Crystal & Symmetry & Case & Functional & Remark & Result & experiment \\
\hline
Sb$_2$SeTe$_2$ & - & freestanding sheet, +1.5% equibiaxial in-plane strain & DFT-r2SCAN & doubtful & VBM depth below vacuum 5.71 eV & - \\
arsenic selenide (As$_2$Se$_3$) & No. 12 & +1.5% biaxial strain parallel to (100) & MACE-MPA-0+D3(BJ) (machine-learned potential) & - & cell volume per atom 24.8 Å3/atom & unstrained As2Se3 (C2/m): volume = 23.13 Å³/atom (diffraction) \\
AuGaS$_2$ & No. 187 & - & DFT (LDA) & - & ΔE$_f$ -0.17 eV/atom & - \\
zirconium(IV) sulfide (ZrS$_2$) & No. 164 & - & PBE+D3(BJ) & - & Hill shear modulus 27.73 GPa; Young's modulus (Voigt–Reuss–Hill average) 67.35 GPa; elastic stiffness coefficient c$_{11}$ 136.9 GPa; elastic stiffness coefficient c$_{12}$ 26.47 GPa; elastic stiffness coefficient c$_{13}$ 8.82 GPa & - \\
ordered Sc$_{0.5}$In$_{0.5}$N & No. 59 & - & PET-OMat-S (machine-learned potential) & - & frequency of the lowest Γ-point optical mode (negative values denote imaginary frequencies) 109.0 cm^-1 & - \\
CdMg4O5 & I-4m2 & -1.6% biaxial strain in the (001) plane & DFT-PBEsol & - & unit-cell edge length a 3.245 Å; unit-cell edge length c 23.94 Å; crystal density 3.815 g/cm^3; average nearest-neighbour interatomic distance 1.995 Å; smallest first-neighbour distance of cadmium 2.184 Å; maximum first-shell bond length around cadmium 2.184 Å & - \\
KLiTaNbO6 & R3 & - & DFT-PBEsol & - & cell volume per atom 12.6 Å3/atom & - \\
CsGeIBr2 & P4/mmm & - & DFT-r2SCAN & - & harmonic average of the effective mass of holes over crystal directions 0.059 mₑ & - \\